First-principles data

At the PET-MAD-S 1.6 (machine-learned potential) level, C3Si2Sn5 (Cm) shows a volume per atom of 20.0 Å³ per atom. According to MS2, NiPSn (F-43m) has an average DOS within approximately ±0.2 eV of the Fermi level of 0.624 states/eV per atom and an average electron speed at the Fermi level of 5.207 10⁵ m/s. According to GGA-PBEsol, GaInSe3 (Cc) (remark: doubtful) has a direction-averaged hole mass m_h (harmonic mean) of 0.295 m0. According to Stillinger-Weber (force field), Cd3HgTe6Zn2 (Cm) (+3% biaxial strain in the (100) plane, other dimensions held) (remark: without LO-TO splitting) has a highest optical phonon frequency at Γ of 247 1/cm. At the HSE12s level, LuIr (P63/mmc) (+2.4% uniaxial strain along [0001], other dimensions held) shows a theoretical bandgap energy of 0.00 eV. According to HISS+SOC, In2Te (R-3m) (at 2 GPa) has an average DOS within approximately ±0.2 eV of the Fermi level of 0.319 states/eV per atom. According to PET-OMAD-S (machine-learned potential), CsCl-type CuPd has an E_form of -0.11 eV per atom. Experiment gives CuPd (Pm-3m) a formation enthalpy of -25.3 kJ/mol. At the GGA-PBEsol level, Na2O2Zn (I4/mmm) shows a bulk elastic modulus of 48 GPa. According to LDA, Ti2Si3C5 (P3m1) (on the lattice of W2Si3C5) has a theoretical min. direct gap of 0.374 eV. According to GGA-PBEsol, CdSc2O (R3m) (remark: without LO-TO splitting) has a highest optical phonon frequency at Γ of 443 1/cm. According to RS-DDH+SOC, scheelite LuNbO4 has a theoretical bandgap energy of 5.85 eV. According to HSE06, NiSi3TaZr (Amm2) has a theoretical bandgap energy of 0.00 eV. At the optB88-vdW level, AlCu2 (Fm-3m) shows an average DOS within approximately ±0.2 eV of the Fermi level of 0.392 states/eV per atom and an average electron speed at the Fermi level of 10.98 10⁵ m/s. According to GGA-PBEsol, Nb6MoSn (Pm-3) has a v_L (polycrystal) of 5.651 km s⁻¹, a polycrystalline shear wave velocity of 2.845 km s⁻¹ and a Debye temperature from elastic constants of 364.8 K. At the GGA-PBEsol level, LaSiZn (I41md) shows an average DOS within approximately ±0.2 eV of the Fermi level of 0.746 states/eV per atom, a VRH shear modulus G of 58.84 GPa, an E_Hill of 142.6 GPa, a C11 of 143.3 GPa, a C12 of 50.84 GPa and a C13 of 44.80 GPa. According to GGA-PBEsol, Cl4I2InNa3 (P-1) (+3% biaxial strain in the (001) plane) (remark: without LO-TO splitting) has a highest optical phonon frequency at Γ of 215 1/cm. According to GGA-PBEsol, Li2CdSn (F-43m) (remark: without LO-TO splitting) has a highest optical phonon frequency at Γ of 290 1/cm. At the rVV10 level, SeTe2 (P63mc) (at 3 GPa) (remark: doubtful: the gap is so narrow that the bands may be crossed or inverted) shows a theoretical min. direct gap of 0.290 eV. At the r²SCAN level, AsBi4Ga3In2 (R3m) (on the lattice of In2Al3AsBi4) shows a lowest ω_opt(Γ) (< 0 if imaginary) of 21.50 1/cm. At the r²SCAN level, InMg2 (Immm) shows an average DOS within approximately ±0.2 eV of the Fermi level of 0.335 states/eV per atom, an average electron speed at the Fermi level of 11.03 10⁵ m/s, a VRH shear modulus G of 18.54 GPa, an E_Hill of 48.94 GPa, an isotropically averaged Drude plasma energy of 8.049 eV and a bulk resistivity × MFP, directional mean of 10.71 10⁻¹⁶ Ω m². According to SevenNet-l3i5 (machine-learned potential), GaOPSe2Te (P1) (remark: without LO-TO splitting) has a highest optical phonon frequency at Γ of 873 1/cm. According to GGA-PBEsol, Lu3MoO6 (R-3) has an average electron effective mass of 0.62 m0. At the MS-PBEl level, NbGaN2 (P3m1) shows a volume per atom of 12.5 Å³ per atom. At the LAK level, CrGe2 (P6222) shows a volume per atom of 14.0 Å³ per atom. At the HSE12s+SOC level, Pb3S5Sn2 (Immm) (remark: doubtful: the gap is so narrow that the bands may be crossed or inverted) shows a theoretical min. direct gap of 0.015 eV. At the r²SCAN level, Ca4CdSi4Zn3 (Imm2) shows an avg. distance from Cd to its 3 NNs of 2.530 angstrom. According to PBEsol+DMFT, Ag4CuRh (Pmmm) has a theoretical bandgap energy of 0.00 eV. According to GGA-PBEsol, LuNaPoTe (R-3m) (2 + 2 superlattice) has an E_form of -1.09 eV per atom. At the WC level, Nb3Pt2Ta5 (Amm2) (remark: doubtful: it includes the strain energy of another functional's geometry) shows an excess enthalpy over a mechanical mixture of Fmmm Nb4Pt and Fmmm Ta4Pt of 2.146 meV/atom. At the PET-MAD-S 1.6+D3(BJ) (machine-learned potential) level, AlAsSeSi (P3m1) shows a C44 of 12.49 GPa and an isotropic Poisson ratio (VRH) of 0.231. According to HSE06+D3, HfZrS3Se (Pm) has a theoretical bandgap energy of 1.54 eV. At the WC level, AsKNa2 (R3m) shows an E_form of -0.41 eV per atom.